{"compound": "rhombohedral MnNi4", "space_group": "#166", "method": "MACE-MPA-0 (machine-learned potential)", "Voigt–Reuss–Hill shear modulus [GPa]": 78.87, "Hill-averaged Young's modulus [GPa]": 204.7, "C11 [GPa]": 286.9, "C12 [GPa]": 107.5, "C13 [GPa]": 97.69, "C33 [GPa]": 343.7, "lab value": "MnNi4 (alloy, Fm-3m): Young's modulus 191 GPa (nanoindentation)"}
{"compound": "BaCaSn2O6", "space_group": "P4/mmm", "method": "MACE-MPA-0+D3(BJ) (machine-learned potential)", "Voigt–Reuss–Hill shear modulus [GPa]": 83.94, "Hill-averaged Young's modulus [GPa]": 212.0, "C11 [GPa]": 279.5, "C12 [GPa]": 89.27, "C13 [GPa]": 79.39, "C33 [GPa]": 284.9}